Simulation summary

DFT-PBEsol gives tetragonal SrAg2GaSi (100) (space group I4mm, #107) (slab thickness = 6.7 Å) a nearest-neighbor distance averaged over all atoms of 2.640 Å, a vertical distance between the film's topmost and bottommost nuclei of 4.799 Å and a shortest interatomic contact of 2.409 Å.
DFT (LDA) predicts that a neutral zinc vacancy (VZn) in monoclinic Fr2ZnTe2 (space group C2/c, #15) (30-atom simulation cell) has a net magnetic moment of the simulation cell (spin only) of 1.999 μB and a largest local magnetic moment (spin contribution) of 0.217 μB.
r²SCAN+D3(BJ)-ATM+SOC predicts that tetragonal Sc4TiSb5 (110) (space group I4/mmm, #139) (slab thickness = 11.5 Å) (remark: doubtful: it includes the strain energy of another functional's geometry) has a surface energy σ of 0.70 J/m^2.
DFT-r2SCAN predicts that a neutral nickel-on-gallium antisite defect (NiGa) in tetragonal Ni9Ga2As (space group P4/mmm, #123) (relative to the pure elements, supercell of 48 atoms) has an energy of formation of 1.57 eV.
DFT-PBEsol gives hexagonal Y2CS (11-20) (space group P63/mmc, #194) (slab thickness = 9.2 Å) a computed E_gap of 0.00 eV.
DFT-HSE06 predicts that tetragonal Cs2AgPbBr5Cl (space group I4mm, #107) has an E_f of -1.27 eV atom⁻¹.
DFT-HSE06 gives orthorhombic BaCaCdPAs (space group Cmc21, #36) a computed E_gap of 1.52 eV.
r²SCAN+SOC gives aluminum at the zinc position (AlZn) in trigonal Zr3IrRhAuZn3 (space group P3, #143) (on 1 of 9 sublattice sites) an electronic density of states near the Fermi level (within about 0.4 eV) of 0.564 states/eV per atom.
PBEsol+DMFT predicts that vanadium at the silver position in chalcopyrite AgAlSe2 (doped with 10% vanadium) has a maximum long-time d-shell magnetic moment in the paramagnetic phase of 3.814 μB and a highest instantaneous on-site magnetic moment of the d electrons of 3.871 μB.
vdW-DF gives cubic CrFeCoGa (110) (space group F-43m, #216) (slab thickness = 4.0 Å) (remark: doubtful) a work function of 4.54 eV.
Experimentally, RuSi (P213) has a band gap of 0.26 eV (electrical transport). DFT-HSE06 gives B20 RuSi a computed widest band gap in the vicinity of the Fermi level of 0.784 eV and a computed energy gap between occupied and unoccupied states of 0.784 eV.
Experimentally, CrN (phase not stated) has an ordered moment of 2.36 μB (for Cr, 4.2 K, low-temperature distorted phase, neutron diffraction). DFT-PBEsol gives tetragonal CrN (space group I4/mmm, #139) an electronic density of states near the Fermi level (within about 0.4 eV) of 0.784 states/eV per atom and a largest local magnetic moment (spin contribution) of 1.957 μB.
DFT-PBEsol gives a neutral tungsten vacancy (VW) in monoclinic LiYbW2O8 (space group P2/c, #13) (relative to the pure elements, supercell of 48 atoms) (remark: doubtful) an energy of formation of 12.16 eV.
HSEsol gives tetragonal MgSc2Zn (110) (space group P4mm, #99) (slab thickness = 11.1 Å) a work function of 3.36 eV.
DFT-r2SCAN gives BaCaCdAs2 (space group Cmc21) a harmonic mean of the directional hole effective masses of 0.269 mₑ.
r²SCAN+D3(BJ) gives tetragonal Rh8Cu (110) (space group I4/mmm, #139) (slab thickness = 11.3 Å) a surface energy σ of 3.03 J/m^2.
HSE06+BSE gives tetragonal Sr2MoWO8 (space group I-4m2, #119) a binding energy Eb of the lowest-energy direct exciton of 2.337 eV, an EX (lowest bright state) of 3.742 eV and a refractive index at 589 nm including excitonic effects of 1.841.
DFT-r2SCAN predicts that sulfur at the bromine position (SBr) in tetragonal K2PtBr4 (space group P4/mmm, #123) (on 1 of 16 sublattice sites) (remark: doubtful) has a computed widest band gap in the vicinity of the Fermi level of 0.793 eV.
HSE06+D3(BJ) gives tin at the platinum position (SnPt) in rhombohedral PtTe (space group R-3m, #166) (doped with 25% tin) an electronic density of states near the Fermi level (within about 0.4 eV) of 0.435 states/eV per atom.
optB88-vdW predicts that the (110) surface of MgSc5Ir4 (space group P4/mmm) (6.6 Å film) has a work function of 4.10 eV.
DFT-HSE06 predicts that a substitutional zinc atom (ZnTi) in alpha-Ti (space group P63/mmc, #194) (on 1 of 36 sublattice sites) has an electronic density of states near the Fermi level (within about 0.4 eV) of 0.656 states/eV per atom.
DFT-PBEsol gives a neutral zirconium-on-magnesium antisite defect (ZrMg) in cubic MgZrPdZn (space group F-43m, #216) (relative to the pure elements, supercell of 32 atoms) an energy of formation of 0.61 eV.
DFT (LDA) predicts that a sheet of CrAlSe3 (space group P21/m) (1 layer) has an electron band mass of 0.70 mₑ.
r²SCAN+rVV10 gives a neutral Cu vacancy in H6Cu3NiO6Cl2 (space group R-3m) (36-atom cell, from the pure elements) (remark: doubtful: it includes the strain energy of another functional's geometry) an energy of formation of 2.92 eV.
optB88-vdW predicts that copper at the zinc position (CuZn) in tetragonal Mg6IrZn (space group I4/mmm, #139) (on 1 of 9 sublattice sites) (remark: doubtful: it includes the strain energy of another functional's geometry) has a substitutional energy of -0.09 eV.
SOGGA11 gives a neutral copper vacancy (VCu) (site 2 of 5) in tetragonal Y2Cu7Al (space group P-4m2, #115) (40-atom simulation cell) an electronic density of states near the Fermi level (within about 0.4 eV) of 0.529 states/eV per atom.
DFT-r2SCAN predicts that the (11-20) surface of ZrTiAs2 (space group P-3m1) (5.5 Å film) has a work function of 4.20 eV.
optB86b-vdW gives a neutral nickel-on-aluminum antisite defect (NiAl) (next to 2 Al, 8 Cu and 2 Ti) in orthorhombic TiNiCu4Al2 (space group Pmmm, #47) (relative to the pure elements, supercell of 32 atoms) (remark: doubtful: it includes the strain energy of another functional's geometry) an energy of formation of -0.13 eV.
DFT-r2SCAN gives rhombohedral SrNiH6 (11-20) (space group R-3m, #166) (slab thickness = 4.7 Å) an electron affinity of 2.82 eV.
DFT-r2SCAN predicts that monoclinic Ag2Cu3In (space group Cm, #8) (remark: doubtful: it relaxed to a cell whose proportions differ from the given one's by over 8%) has an E_f of 0.06 eV atom⁻¹.
SevenNet-l3i5 (machine-learned potential) gives Ni10SiGe (space group P-1) an E_f of -0.23 eV atom⁻¹.
DFT-PBEsol gives Si substituting for As (site 6 of 6) in InGa3Al2As6 (space group P1) (1 in 12) a computed widest band gap in the vicinity of the Fermi level of 0.201 eV and a computed energy gap between occupied and unoccupied states of 0.000 eV.